Simulation summary

We ran r2SCAN on C15 ScNi₂ (remark: doubtful: it includes the strain energy of another functional's geometry) and found that its heat of formation is -0.49 eV atom⁻¹. Measurements on ScNi2 (Fd-3m) find a formation enthalpy of -129 kJ/mol (powder, direct synthesis calorimetry).
When B₄PN₃ (P4̄3m) is calculated with LDA, the heat of formation is -0.86 eV atom⁻¹.
When Li₂CAs₂ (I4/mmm) is calculated with PBEsol, the heat of formation is 0.26 eV atom⁻¹.
We ran PBE on W2IrPt (Pmm2) (remark: doubtful: it includes the strain energy of another functional's geometry) and found that its heat of formation is -0.29 eV atom⁻¹.
When TaNbWC₃ (I4mm) is calculated with r2SCAN, the heat of formation is -0.40 eV atom⁻¹.
We ran PBEsol on Ta₂NbCN₂ (P3m1) and found that its heat of formation is -1.00 eV atom⁻¹.
When α2-trititanium aluminide is calculated with LDA, the heat of formation is -0.30 eV atom⁻¹. When it is measured, the formation enthalpy is -100.4 kJ/mol (300 K).
We ran r2SCAN on delafossite YCuO2 (R-3m) (remark: doubtful: it includes the strain energy of another functional's geometry) and found that its heat of formation is -2.64 eV atom⁻¹.
We ran r2SCAN on LaMg₂Ge₂ (P3̄m1) and found that its heat of formation is -0.57 eV atom⁻¹.
We ran PET-OMAD-S (machine-learned potential) on Al₃SbAs₂ (I4̄m2) and found that its heat of formation is -0.30 eV atom⁻¹.
We ran PBE on TiMo₂ (I4/mmm) and found that its heat of formation is -0.15 eV atom⁻¹.
We ran PBE on BAl₂As₂Sb (I4̄m2) and found that its heat of formation is 0.04 eV atom⁻¹.
When Rb₃AgBr₄ (Pm3̄m) is calculated with PBEsol, the heat of formation is -1.38 eV atom⁻¹.
We ran LDA on TiCu (Pmma) and found that its heat of formation is -0.09 eV atom⁻¹. As measured, TiCu (P4/nmm) has a formation enthalpy of -22.2 kJ/mol (powder, calorimetry).
We ran PBE on LaPd₂Ge₂ (I4/mmm) (remark: doubtful: it includes the strain energy of another functional's geometry) and found that its heat of formation is -0.82 eV atom⁻¹.
When GaInP₂ (P3m1) is calculated with PET-OMAD-S (machine-learned potential), the heat of formation is -0.27 eV atom⁻¹.
We ran PBEsol on HfRuPdSi₂ (I4̄m2) and found that its heat of formation is -0.76 eV atom⁻¹.
We ran MACE-MPA-0 (machine-learned potential) on TiMoN (R3m) and found that its heat of formation is -0.83 eV atom⁻¹.
We ran PBEsol on IrCu (P4/mmm) and found that its heat of formation is 0.28 eV atom⁻¹.
When YCdPb (F4̄3m) is calculated with PET-OMAD-S (machine-learned potential), the heat of formation is -0.22 eV atom⁻¹.
When Hf₂MoNbN₄ (I4̄m2) is calculated with vdW-DF2 (remark: doubtful: it includes the strain energy of another functional's geometry), the heat of formation is -1.25 eV atom⁻¹.
We ran LAK on mercuric sulfide (HgS) (P3₁21) (remark: doubtful: it includes the strain energy of another functional's geometry) and found that its heat of formation is 0.18 eV atom⁻¹. Experimentally, it has a formation enthalpy of -13.9 kcal/mol, or -0.301 eV/atom (cinnabar, red form).
When HfSiC2 (R3m) is calculated with optB88-vdW, the heat of formation is -0.16 eV atom⁻¹.
We ran LDA on bronze-phase titania (remark: doubtful: it includes the strain energy of another functional's geometry) and found that its heat of formation is -3.38 eV atom⁻¹. Measurements on TiO2 (tetragonal (γ)) find a formation enthalpy of -944 kJ/mol, or -3.26 eV/atom (298 K).
We ran LDA on InSbNAs (P3m1) and found that its heat of formation is 0.24 eV atom⁻¹.
We ran PBE on HfVCSi (P4/mmm) and found that its heat of formation is 0.17 eV atom⁻¹.
We ran PBEsol on Ca₂ZnN₂ (I4/mmm) and found that its heat of formation is -0.81 eV atom⁻¹. In experiments on it, the formation enthalpy is -379 kJ/mol (298 K, calorimetry).
When Ti₂TaWN₂ (P4mm) is calculated with PBEsol, the heat of formation is -0.65 eV atom⁻¹.
When Sr2PI (R-3m) is calculated with PBEsol, the heat of formation is -1.52 eV atom⁻¹.
We ran SevenNet-l3i5 (machine-learned potential) on CaZn₃O₄ (P4̄3m) and found that its heat of formation is -1.74 eV atom⁻¹.
We ran PBEsol on Sc₄Ni₃PdSb₄ (P4̄3m) and found that its heat of formation is -0.97 eV atom⁻¹.
When BeZnS₂ (P3m1) is calculated with PET-OMAD-S (machine-learned potential), the heat of formation is -0.92 eV atom⁻¹.